First-principles data

Crystal	Space group	Case	Method	Remark	Result	measured
α-gallium(III) nitride	-	(10-10) surface, 8.3 Å thin film	HSE06@PBE	-	CBM depth below vacuum 3.69 eV	electron affinity = 4.06 eV ((10-10) face, scanning tunnelling spectroscopy in vacuum)
Si3CGe2	P3m1	-	DFT (PBE)	-	unit cell dimension a 3.671 angstrom; cell length c 18.50 angstrom	-
MnPd	P4/mmm	neutral Pd vacancy, 32-atom cell, Pd-rich	DFT (PBEsol)	-	E_f 2.41 eV	-
ordered SnSSe0.5Te0.5	P3m1	Sn_Te[0] defect, -0.75% biaxial strain in the (0001) plane of the ordered structure, 24-atom supercell, referenced to the pure elements	r2SCAN+rVV10	doubtful: it includes the strain energy of another functional's geometry	E_f 0.32 eV	-
HfTaC2	P4/mmm	-	rev-vdW-DF2	-	D(E) averaged from about 0.4 eV below to about 0.4 eV above E_F 0.261 states/eV per atom	-
wurtzite ZnTe	P63mc	(10-10) surface, 3.7 Å film	HSE06@PBE	-	ionization potential (IP) 5.87 eV	ZnTe (cubic): ionisation energy = 5.76 eV (298 K, photoelectric threshold)
PbSnS3	-	sheet	rev-vdW-DF2	doubtful	ionization potential (IP) 6.67 eV	-
ordered ZrSnS0.5Se3.5	Cm	freestanding sheet, thickness 1 layer	r2SCAN+rVV10	-	electron work function 6.09 eV	-